[PBEsol] Ge3N4 (I-43d, no. 220): calculated minimum direct band gap = 1.607 eV
[MEAM (force field)] rock-salt TiN (Fm-3m), +0.75% uniaxial strain along [110]: average volume per atom = 9.6 Å³ per atom [measured: unstrained TiN (Fm-3m): volume 9.51 Å³/atom (diffraction)]
[PBE] ZrBi (P63/mmc): calculated energy band gap = 0.00 eV
[MACE-MPA-0 (machine-learned potential)] Zn4Cd3MgO8 (Pm, no. 6): bulk modulus K = 107 GPa
[LDA] Al5GaP3Sb3 (Cm, no. 8), +1% [010] uniaxial strain: strain energy = 0.613 meV atom⁻¹, applied uniaxial stress (σ > 0 for tension) = 0.885 GPa
[PET-OMAD-S (machine-learned potential)] InPd2Ni (F-43m, no. 216), at 4 gigapascals: average volume per atom = 14.4 Å³ per atom
[MACE-MPA-0 (machine-learned potential)] CoAgAl2 (P4/mmm) (remark: not the ground state): bulk modulus K = 137 GPa
[AM05] MgCrO2 (P4/mmm) (remark: not the ground state): magnetic moment per atom = 0.51 μ_B/atom